With r2SCAN, we obtain for Cs$_2$Pb$_2$O$_3$ in I2$_1$3, #199 an ion-clamped dielectric constant (r²SCAN) of 4.40.

Calculations on SrGa$_2$Ge$_2$O$_8$ in P2$_1$/c, #14 with r2SCAN yield an ion-clamped dielectric constant (r²SCAN) of 2.89.

With r2SCAN, we obtain for Ta$_2$O$_5$ in I4$_1$/amd, #141 an ion-clamped dielectric constant (r²SCAN) of 4.87. Experimentally, Ta2O5 (phase not stated) has an electronic permittivity of 4.84 (from refractive index squared).

With r2SCAN, we obtain for Bi2Te3 in C2/m an ion-clamped dielectric constant (r²SCAN) of 21.11. Experimentally, Bi2Te3 (R-3m) has an electronic permittivity of 50 (single crystal, along c, infrared optics).

With r2SCAN, we obtain for BiPaO$_4$ in I4$_1$/amd, #141 an ion-clamped dielectric constant (r²SCAN) of 6.40.

With r2SCAN, we obtain for NaCl-type CsH an ion-clamped dielectric constant (r²SCAN) of 2.93.

With r2SCAN, we obtain for Li$_2$CaGeO$_4$ in I$\bar{4}$2m, #121 an ion-clamped dielectric constant (r²SCAN) of 3.12.

Calculations on alpha-HgI$_2$ in P4$_2$/nmc, #137 with r2SCAN yield an ion-clamped dielectric constant (r²SCAN) of 5.50.

With r2SCAN, we obtain for Li$_2$Ba$_2$CeO$_5$ in C2/m, #12 an ion-clamped dielectric constant (r²SCAN) of 4.08.

Calculations on P$_4$S in Amm2, #38 with r2SCAN yield an ion-clamped dielectric constant (r²SCAN) of 7.70.

Calculations on ZnMoO4 in P2/c with r2SCAN yield an ion-clamped dielectric constant (r²SCAN) of 5.52.

With r2SCAN, we obtain for TlLaSe$_2$ in P6$_3$/mmc, #194 an ion-clamped dielectric constant (r²SCAN) of 6.99.